Computed values

We ran rev-vdW-DF2 on KSnBr2F (No. 11) and found that its net magnetization is 0.0 μ_B/atom.
When Li2PtSb (No. 216) is calculated with r2SCAN+rVV10, the formation energy per atom is -0.7 eV atom⁻¹.
When CdMn2O4 (No. 141) is calculated with DFT (r2SCAN), the ρ_calc is 5.70 g cm⁻³, the E_compound − E_competing phases is -17 meV/atom and the atomisation energy per atom is 4.57 eV atom⁻¹.
We ran DFT (r2SCAN) on Li5FePd6 (No. 71) and found that its bulk elastic modulus is 94 GPa.
When the (10-10) facet of NiCuSb2 (No. 164) is calculated with the study of adsorption in HSE06 (starting from r2SCAN's structures), the DFT-HSE06 adsorption energy of atomic nitrogen is 2.35 eV.
We ran DFT (r2SCAN) on the (0001) surface of LiPdCu (P3m1) and found that its surface energy is 1.0 J m-2.
When a gallium-on-tin substitution (Ga_Sn) in Cd2SnSiP4 (No. 82) is calculated with r2SCAN, against HSE06's band edges, the E_C − E_D is 1.93 eV.
When MgCdSi2P4 (No. 82) is calculated with DFT (r2SCAN), the high-frequency dielectric constant ε_∞ used in the polaron model is 8.64, the static dielectric constant used in the polaron calculation is 11.0 and the average energy of the polar LO modes is 48 meV.
When Sr2CaRh (No. 62) is calculated with DFT (r2SCAN), the modulus of rigidity (G) is 13 GPa and the elastic modulus (E) is 34 GPa.
When CaTh31 (Pm-3m) is calculated with DFT (PBEsol), the net magnetization is 0.0 μ_B/atom.
When SrPd6Al4 (No. 187) is calculated with DFT (r2SCAN), the minimum anti-site pair energy is 1.32 eV.
We ran DFT (r2SCAN) on the (102) facet of Cr3Pd13 (No. 139) and found that its E_ad (intact H2S, r2SCAN) is -0.76 eV.
When Y2MgNi2 (P4/mbm) is calculated with the learned potential PET-OMATPES (at r2SCAN's structures), the energy of formation ΔE_f from a machine-learned interatomic potential is -0.330 eV atom⁻¹, the MLIP-predicted E(compound) − E(mixture of competing compositions) is -1 meV/atom and the residual pressure from a machine-learned potential at the DFT-optimized cell is 0.0 GPa.
When HfW15B16 (No. 5) is calculated with DFT (r2SCAN), the volume per atom is 10 Å³/atom.
When GdRh2Zn (No. 123) is calculated with DFT (r2SCAN), the volume per atom is 16 Å³/atom.
When a sodium interstitial (Na_i) in PtGe64 (No. 166) is calculated with the study of a defect (r2SCAN, against HSE06's band edges), the E_form (mid-gap Fermi level, growth conditions favoring the defect) is 1.21 eV and the interstitial formation energy at mid-gap (elemental reference) is 0.58 eV.
When the (112) surface of ZnBeTe2 (P-4m2) is calculated with the study of adsorption in HSE06 (starting from r2SCAN's structures), the DFT-HSE06 adsorption energy of atomic hydrogen is 1.45 eV.
When the (110) surface of CdZnTe2 (I-42d) is calculated with DFT (r2SCAN), the surface energy is 0.3 J m-2.
We ran the study of doping limits (r2SCAN, against HSE06's band edges) on Tb3Si2S8I (No. 15) and found that its n-type dopability limit below the conduction-band minimum (CBM) is 0.99 eV and its p-type doping limit above the VBM is 0.80 eV.
We ran r2SCAN+rVV10 on La3Si2O (No. 2) and found that its modulus of rigidity (G) is 26 GPa and its elastic modulus (E) is 66 GPa.
We ran DFT (r2SCAN) on Pd8ZnSb2 (No. 167) and found that its calculated E_g is 0.0 eV.
We ran DFT (r2SCAN) on Eu3Rh (No. 62) and found that its net magnetization is 5.5 μ_B/atom.
We ran vdW-DF-cx on TiS3 (No. 11) and found that its volume per atom is 18 Å³/atom. Experimentally, it has a volume of 18.12 Å³/atom (293 K, diffraction).
When the (10-11) surface of CdAs2O6 (P-31m) is calculated with r2SCAN+rVV10, the E_vac − E_CBM (semilocal DFT) is 5.43 eV and the depth of the valence band maximum below the vacuum level in semilocal DFT is 8.51 eV.
When the (20-21) facet of Ti6Ga2O (No. 164) is calculated with DFT (r2SCAN), the E_ad (intact H2, r2SCAN) is -0.52 eV.
We ran DFT (r2SCAN) on the (210) facet of L21 Co2MnSi and found that its workfunction is 4.2 eV.
When the (001) surface of Sb2OS2 (P4/nmm) is calculated with r2SCAN+D4, the VBM depth below vacuum is 4.6 eV.
When the (100) facet of Sc3ZnO (No. 221) is calculated with DFT (r2SCAN), the surface energy is 1.4 J m-2.
When the (1-10) facet of NbBrCl4 (No. 2) is calculated with r2SCAN+rVV10, the surface energy is 0.1 J m-2.
When Al23B50 (No. 2) is calculated with DFT (r2SCAN), the specific surface energy of the easiest face in its most favourable termination is 1.41 J m-2 and the work function Φ for the most stable facet and termination is 4.63 eV.
When Mo5Te2Se6 (No. 64) is calculated with r2SCAN+D4, the ρ_calc is 7.12 g cm⁻³ and the Fermi-level density of states is 0.345 per eV per atom.
We ran r2SCAN+rVV10 on the (403) facet of InBF4 (No. 62) and found that its surface energy is 0.2 J m-2.